| Crystal | Symmetry | System | experiment | Functional | Remark | Highest optical phonon frequency at Γ [1/cm] |
|---|---|---|---|---|---|---|
| Heusler MnCo2Ge | - | -3% biaxial strain in the (001) plane | - | DFT-HSE06 | without LO-TO splitting | 293 |
| ZnRh2Pt | I4/mmm | - | - | DFT-PBEsol | without LO-TO splitting | 235 |
| Ba3Zn3SbAs2H3 | R3 | - | - | DFT-PBEsol | without LO-TO splitting | 1184 |
| Rb3CuI2 | Immm | - | - | MACE-MPA-0 (machine-learned potential) | without LO-TO splitting | 80 |
| LaFBr2 | P63/mmc | +1.5% uniaxial strain along [11-20] | - | PET-MAD-S 1.6+D3(BJ) (machine-learned potential) | without LO-TO splitting | 301 |
| CsZnAs | P63/mmc | - | - | PET-OMat-S (machine-learned potential) | without LO-TO splitting | 209 |
| YNi2Si2 | I4/mmm | - | - | PET-OMAD-S (machine-learned potential) | without LO-TO splitting | 384 |
| Cs3F2Br | P-3m1 | - | - | SevenNet-0+D3(BJ) (machine-learned potential) | without LO-TO splitting | 193 |
| GaAl5N6 | P3m1 | -1% uniaxial strain along [0001] | - | DFT-PBEsol | without LO-TO splitting | 860 |
| CaMg2Ag2 | I4/mmm | +2% biaxial strain in the (100) plane, other dimensions held | - | DFT-PBEsol | without LO-TO splitting | 266 |
| TaSi2C3 | P3m1 | +2% uniaxial strain along [0001], other dimensions held | - | HSEsol | without LO-TO splitting | 790 |
| Hg2SeTe | R3m | - | - | DFT-r2SCAN | without LO-TO splitting | 167 |
| TaVC2 | Pmmn | - | - | DFT-PBEsol | without LO-TO splitting | 691 |
| CdAlSbSe | R3m | - | - | DFT-r2SCAN | without LO-TO splitting | 341 |
| Pd4ZnCuAl2 | Cmmm | - | - | DFT-r2SCAN | without LO-TO splitting | 292 |
| As3PTe6 | Pm | - | - | PET-OMat-S+D3(BJ) (machine-learned potential) | without LO-TO splitting | 259 |
| Hf5TiS6 | P-62m | -1% biaxial strain in the (0001) plane | - | DFT-PBEsol | without LO-TO splitting | 370 |
| RbLuSe2 | R-3m | - | - | DFT-PBEsol | without LO-TO splitting | 173 |
| ZrNi2As2 | P-3m1 | - | - | DFT-HSE06 | without LO-TO splitting | 284 |
| BaMgAg2V2O8 | P-3 | +2.25% uniaxial strain along [1-100], other dimensions held | - | HSE12s | without LO-TO splitting | 934 |
| HfCr2SiC4 | P3m1 | - | - | optPBE-vdW | without LO-TO splitting | 695 |
| Nb2Fe3Sn2 | R3m | on the lattice of Nb2Ru3Sn2 | - | DFT-r2SCAN | without LO-TO splitting | 247 |
| B2 nickel monoaluminide | Pm-3m | +4.5% shear strain between [110] and [001] | - | DFT-HSE06 | without LO-TO splitting | 323 |
| Nb4Pt | R-3m | - | - | PET-OMat-S (machine-learned potential) | without LO-TO splitting | 218 |
| Fe4Ni5 | I4/mmm | - | - | MACE-MPA-0 (machine-learned potential) | without LO-TO splitting | 253 |
| CuAlSn2O6 | R3 | - | - | DFT-PBEsol | without LO-TO splitting | 639 |
| CsKRb2Mg4Bi4 | I4mm | on the lattice of CsKRb2Mg4Sb4 | - | DFT-r2SCAN | without LO-TO splitting | 260 |
| BiPO4 | Cmcm | - | BiPO4 (P21/c): highest zone-centre phonon = 1076 cm⁻¹ (FTIR of powder) | DFT-r2SCAN | without LO-TO splitting | 1051 |
| A-type yttrium oxide | - | +1.5% uniaxial strain along [1-100] | unstrained Y2O3 (Ia-3): highest zone-centre phonon = 592 cm⁻¹ (powder, Raman) | DFT-PBEsol | without LO-TO splitting | 507 |
| Sr2NbSnO6 | I4/m | - | - | PET-OMat-S (machine-learned potential) | without LO-TO splitting | 495 |
| Zr3N2 | R-3m | at 4.5 GPa | - | PET-OMat-S (machine-learned potential) | without LO-TO splitting | 478 |
| CsKNa2Te2 | P4mm | +2.4% biaxial strain in the (110) plane | - | DFT-r2SCAN | without LO-TO splitting | 174 |